Calculated properties

Formula & Symmetry & Case & Theory & Remark & Atomic volume [Å3/atom] & experiment \\
\hline
hexagonal Be & P6₃/mmc & at 2.5 GPa & PBE+D3 & - & 7.4 & Be (P63/mmc) at ambient pressure: volume 8.11 Å³/atom (diffraction) \\
hexagonal TiO & P6₃/mmc & - & DFT (PBEsol) & - & 9.4 & TiO (Fm-3m): volume 9.11 Å³/atom (diffraction) \\
hexagonal close-packed Y & - & - & RPBE & - & 34.0 & volume 33.79 Å³/atom (diffraction) \\
B1 MgS & - & - & DFT (PBEsol) & - & 17.4 & volume 17.61 Å³/atom (diffraction) \\
hexagonal-diamond Ge & P6₃/mmc & at 6 GPa & GFN1-xTB (tight binding) & - & 22.6 & Ge (Fd-3m) at ambient pressure: volume 22.63 Å³/atom (diffraction) \\
tetragonal AgAl & P4/nmm & - & EAM (force field) & - & 16.7 & AgAl (R-3m): volume 17.18 Å³/atom (diffraction) \\
cubic BN & - & -2% biaxial strain in the (111) plane & DFT (PBEsol) & - & 5.7 & unstrained BN (F-43m): volume 5.91 Å³/atom (diffraction) \\
L12 Ni₃Ge & Pm3̄m & at 8 GPa & SevenNet-0 (machine-learned potential) & - & 10.9 & - \\
antifluorite Li₂Te & Fm3̄m & -1.2% uniaxial strain along [111] & DFT (PBEsol) & - & 22.2 & unstrained Li2Te (Fm-3m): volume 22.93 Å³/atom (diffraction) \\
orthorhombic MoTaN₂ & Pmm2 & - & PBE+rVV10L & - & 10.5 & - \\
ZnO & - & - & PBE+D3(BJ) & - & 12.0 & volume 11.90 Å³/atom (298 K, diffraction) \\
Ti2In & I4/mmm & - & DFT (PBEsol) & - & 18.1 & - \\
2H-SnS₂ & P3̄m1 & - & DFT-LDA & - & 21.7 & - \\
HgTe & F-43m & - & Stillinger-Weber (force field) & - & 33.7 & volume 33.50 Å³/atom (diffraction) \\
rock-salt ZrN & Fm-3m & +0.5% uniaxial strain along [110] & PET-OMAD-S (machine-learned potential) & - & 11.8 & unstrained ZrN (Fm-3m): volume 11.99 Å³/atom (diffraction) \\
InAl2NAs2 & I-4m2 & +1% biaxial strain in the (001) plane & DFT (PBE) & - & 19.9 & - \\
tetragonal CsO₂ & - & - & DFT (PBEsol) & - & 22.2 & volume 24.55 Å³/atom (diffraction) \\
CdTe & - & - & DFT (PBEsol) & - & 34.3 & volume 34.01 Å³/atom (diffraction) \\
L12 Al₃Lu & Pm3̄m & - & PW91 & - & 18.4 & - \\
orthorhombic ordered Si₀.₅Ge₀.₂₅Sn₀.₂₅ & Pmm2 & +1.5% biaxial strain in the (001) plane & DFT-LDA & - & 23.8 & - \\
LaPd2Ga2 & I4/mmm & - & PET-OMAD-S (machine-learned potential) & doubtful: it relaxed to a cell whose proportions differ from the given one's by over 8% & 19.0 & - \\
tetragonal GaIn₂P₂As & I4̄m2 & - & DFT (PBEsol) & - & 24.4 & - \\
TiRhNiAl & P4mm & - & MACE-MPA-0 (machine-learned potential) & - & 13.5 & - \\
tetragonal IrAl₂ & P4/mmm & - & PW91 & - & 17.5 & - \\
graphite (C) & P6₃/mmc & +1% biaxial strain in the (0001) plane & DFT-LDA & - & 8.6 & unstrained C (P63/mmc): volume 8.82 Å³/atom (diffraction) \\
rock-salt PbSe & - & - & DFT (PBE) & - & 30.0 & volume 28.71 Å³/atom (diffraction) \\
rhombohedral CdCN₂ & R3̄m & - & r2SCAN meta-GGA & - & 13.3 & volume 13.10 Å³/atom (diffraction) \\
monoclinic Al₂GaP₂Sb & Cm & - & DFT (PBEsol) & - & 22.9 & - \\
rock-salt BaSe & Fm-3m & -3% uniaxial strain along [111] & DFT (PBEsol) & - & 35.0 & unstrained BaSe (Fm-3m): volume 35.94 Å³/atom (diffraction) \\
C54 TiSi₂ & Fddd & at 4 GPa & MACE-MPA-0 (machine-learned potential) & - & 13.6 & TiSi2 (Fddd) at ambient pressure: volume 14.14 Å³/atom (diffraction) \\
MgAgAs-type SnAuLu & - & - & DFT-LDA & - & 22.8 & volume 23.58 Å³/atom (diffraction) \\
löllingite-type RuAs₂ & - & +2% biaxial strain in the (001) plane & DFT (PBEsol) & - & 17.1 & unstrained RuAs2 (Pnnm): volume 16.61 Å³/atom (diffraction) \\